Ti2CrH2 (I4/mmm) by DFT (r2SCAN) → density of states within about 0.2 eV of the Fermi energy 0.610 states/eV per atom
ReMo2Se2Te4 (P-6m2) by r²SCAN+rVV10 → density of states within about 0.2 eV of the Fermi energy 0.232 states/eV per atom
CrNiIrPt (Pmmm) by DFT (r2SCAN) → density of states within about 0.2 eV of the Fermi energy 1.029 states/eV per atom, Fermi-surface average of v_F 3.151 10⁵ m/s, spin polarisation in the vicinity of the Fermi level 46.66 %, maximum local spin moment 2.751 μ_B
Ba2CoGa (R3m), uniaxially strained by +0.5% along [11-20] by DFT (r2SCAN) → density of states within about 0.2 eV of the Fermi energy 1.192 states/eV per atom, strain energy 0.021 meV atom⁻¹, longitudinal stress in uniaxial tension (+) or compression (−) 0.057 GPa
Cu4Ag4Ge (I4/mmm) by hybrid DFT (HSE06) (remark: doubtful) → density of states within about 0.2 eV of the Fermi energy 0.203 states/eV per atom
MoVIr2 (P4/mmm) by SCAN → density of states within about 0.2 eV of the Fermi energy 0.801 states/eV per atom, Fermi-surface average of v_F 4.836 10⁵ m/s
ordered YSb0.2As0.8 (Immm), with the lattice vectors of Sc5SbAs4 by DFT (LDA) → density of states within about 0.2 eV of the Fermi energy 0.142 states/eV per atom
Cd2AgZn (P4mm) by WC → density of states within about 0.2 eV of the Fermi energy 0.298 states/eV per atom, Fermi-surface average of v_F 10.88 10⁵ m/s
Ca2CdIn (P4/mmm) by DFT (r2SCAN) → density of states within about 0.2 eV of the Fermi energy 0.509 states/eV per atom, Fermi-surface average of v_F 6.471 10⁵ m/s, isotropically averaged Drude plasma energy 5.551 eV, unscreened plasma energy in the basal plane 5.906 eV, ħω_p,c 4.763 eV, orientation-averaged ρλ product 13.94 10⁻¹⁶ Ω m²
LaAgGa6 (P4/mmm) by r²SCAN+SOC → density of states within about 0.2 eV of the Fermi energy 0.227 states/eV per atom
Zr2Au3 (P4/nmm) by hybrid DFT (HSE06) → density of states within about 0.2 eV of the Fermi energy 0.305 states/eV per atom
ScPd4CuGa2 (P4/mmm) by OFR2 → density of states within about 0.2 eV of the Fermi energy 0.475 states/eV per atom
Fe3Ge (Fm-3m), (110)-plane biaxial strain: +3%, cell clamped out of plane by r²SCAN+rVV10 → density of states within about 0.2 eV of the Fermi energy 0.797 states/eV per atom, Fermi-surface average of v_F 3.331 10⁵ m/s, spin polarisation in the vicinity of the Fermi level -54.85 %, maximum local spin moment 2.738 μ_B; vs experimental value: unstrained Fe3Ge (Pm-3m): ordered moment 2.2 μB (for Fe, by magnetisation measurements)
BaYZn4 (Immm), with the lattice vectors of CaYZn4 by DFT (r2SCAN) → density of states within about 0.2 eV of the Fermi energy 0.764 states/eV per atom
Sc3Bi2Se (Immm) by DFT (r2SCAN) → density of states within about 0.2 eV of the Fermi energy 0.415 states/eV per atom
NbCu5 (F-43m), external pressure of 6 GPa by r²SCAN+rVV10 → density of states within about 0.2 eV of the Fermi energy 0.443 states/eV per atom